Simulation summary

Q: What does LDA give for NiPd2Co(11-20) surface (R3m) (5.3 Å thick film)?
A: The work function Φ is 4.79 eV.

Task: estimate the PBEsol+DMFT result for an In substitutional on Ni in B2 MnNi (on 1 of 16 sublattice sites).
Answer: largest screened d-shell local moment in the paramagnetic phase 3.668 Bohr magnetons and instantaneous d-shell moment (maximum over sites) 3.796 Bohr magnetons

Task: estimate the r²SCAN result for Sc substituting for Zr in ZrTiZnGa (I-4m2) (1 in 8).
Answer: lattice constant a 4.198 Å, cell length c 7.671 Å, mean distance between the dopant and its 12 nearest neighbours 2.876 Å and relative variation of the volume per atom -0.092 %

Task: estimate the SevenNet-l3i5 (machine-learned potential) result for BiPtAs (P213).
Answer: bulk modulus 95 GPa

Task: estimate the LDA result for CaSrSiGeN2 (Pm) (remark: doubtful: it includes the strain energy of another functional's geometry).
Answer: mixing energy relative to SrCaGe2N2 and SrCaSi2N2 in the P21/m structure 5.835 meV per atom

Task: estimate the MACE-MPA-0 (machine-learned potential) result for a Cd substitutional on Ag in ZnAgMg2Ba (I4mm) (on 1 of 9 sublattice sites).
Answer: substitution energy 0.08 eV

Q: What does HSE give for a N substitutional on O in NbLa2MgO6 (R-3) (on 1 of 18 sublattice sites)?
A: The substitution energy is 1.48 eV.

Task: estimate the r²SCAN result for a neutral Fe vacancy defect in Fe2CsS3 (C2/m) (calculated in a cell of 24 atoms).
Answer: net spin magnetization integrated over the cell 2 Bohr magnetons and maximum local spin moment 2.915 Bohr magnetons

Task: estimate the r²SCAN result for a Ni substitutional on Pd (next to 4 Cu, 5 Pd and 3 Y) in Cu5Pd5Y2 (Pmmm) (on 1 of 10 sublattice sites).
Answer: substitution energy 0.72 eV

Task: estimate the GGA-PBEsol result for a vanadium substitutional on Ta in tantalum dioxide fluoride (TaO2F) (Ima2) (on 1 of 8 sublattice sites).
Answer: lattice constant a 5.621 Å, lattice constant b 5.632 Å, cell length c 7.562 Å, mean distance between the dopant and its 6 nearest neighbours 1.963 Å and relative variation of the volume per atom -1.523 %

Q: What does GGA-PBEsol give for PbCs2Cl2Br2 (I4/mmm)?
A: The min. optical phonon freq. at Γ (imag. as negative) is 20.29 cm^-1.

Q: What does r²SCAN give for a neutral O interstitial defect in Al7Ti (Fm-3m) (aluminum-rich, 32 atoms/cell)?
A: The formation enthalpy is -3.68 eV.

Q: What does HSE give for a sheet of InNbO3 (R-3) (2 layers)?
A: The calculated direct band gap is 1.857 eV.

As measured, SrY2O4 (Pnma) has a volume of 14.58 Å³/atom (diffraction).
Q: What does SevenNet-0 (machine-learned potential) give for SrY2O4 (Cmcm)?
A: The average volume per atom is 15.3 A^3/atom.

Task: estimate the MS-PBEl result for a neutral Ra vacancy defect in RaLi2GeSe4 (I-42m) (pure-element reservoirs, 32-atom supercell) (remark: doubtful: it includes the strain energy of another functional's geometry).
Answer: formation enthalpy 6.82 eV

Task: estimate the r²SCAN result for Sc3C(11-20) surface (R-3m) (4.9 Å thick film).
Answer: electronic DOS in a window of about ±0.2 eV centered on the Fermi energy 1.213 states/eV per atom